Simulation summary

(110)-oriented C1 O4 Si1 surface in C2221, 4.5 Å thick film
functional: RPBE
computed minimum direct band gap: 6.811 eV

(100)-oriented orthorhombic YCrO3 surface, 5.6 Å thick film
functional: GGA-PBE
remark: not the ground state
ionization potential (IP): 3.96 eV

bcc Fe
functional: WC
D(E) averaged from about 0.4 eV below to about 0.4 eV above EF: 0.943 states/eV per atom
spin polarization near the Fermi level: 34.82 %
max. atomic spin moment ms: 2.088 μ_B
experiment: ordered moment 2.175 μB (α, for Fe, 300 K, spin moment)

beta-MoSi2 in P6222, (0001) surface, 11.0 Å film
functional: rSCAN
electron work function: 4.24 eV
experiment: MoSi2 (I4/mmm): work function 4.73 eV

La1 Lu3 O14 Zr4 in R-3m
functional: GGA-PBE
computed band-gap energy: 2.73 eV

Ge1 Se2, (110)-oriented film, film thickness ~7 Å
functional: r2SCAN meta-GGA
electron work function: 4.91 eV

(010)-oriented Ge1 O4 Ti1 surface in Cmmm, 12.9 Å thick film
functional: r2SCAN meta-GGA
EA: 6.31 eV

S3 Sb2 in C2/m, freestanding sheet, 1 monolayer
functional: PBE+D3(BJ)
average nearest-neighbour interatomic distance: 2.503 Å
thickness between the outermost atoms: 6.651 Å
a: 3.785 Å
lattice constant b: 13.95 Å

C1 Li1 in Immm, substitutional boron on the carbon site, 1/16 substitution
functional: r2SCAN meta-GGA
net spin magnetization integrated over the cell: 1 μ_B
max. atomic spin moment ms: 0.371 μ_B

InAlSbBi in R3m, (11-20) surface, 6.9 Å film
functional: GGA-PBE
ionization potential (IP): 4.53 eV

Fe2CoAl in P4/mmm, (110) surface, 5.8 Å film
functional: BLYP
electron work function: 4.04 eV

(11-20)-oriented hexagonal CdTe surface, 11.5 Å thick film
functional: r2SCAN meta-GGA
EA: 3.71 eV
experiment: CdTe (zinc blende, F-43m): electron affinity 4.28 eV (300 K)

(110)-oriented Cl3 H1 Rb4 surface in P4/mmm, 12.9 Å thick film
functional: PBE0@PBE
ionization potential (IP): 5.04 eV

(010)-oriented B2 Fe1 Ni1 surface in Pmc21, 7.9 Å thick film
functional: GGA-PBE
remark: doubtful
D(E) averaged from about 0.2 eV below to about 0.2 eV above EF: 0.842 states/eV per atom

Ag2 K1 P1 S4 in I222
functional: HSE06@PBE
computed band-gap energy: 2.32 eV
experiment: Ag2 K1 P1 S4 (I-42m): optical gap 2.92 eV (at an unstated temperature, from a Tauc plot)

(11-20)-oriented CuPt-ordered InAs0.5Sb0.5 surface, 11.1 Å thick film
functional: GGA-PBE
ionization potential (IP): 4.56 eV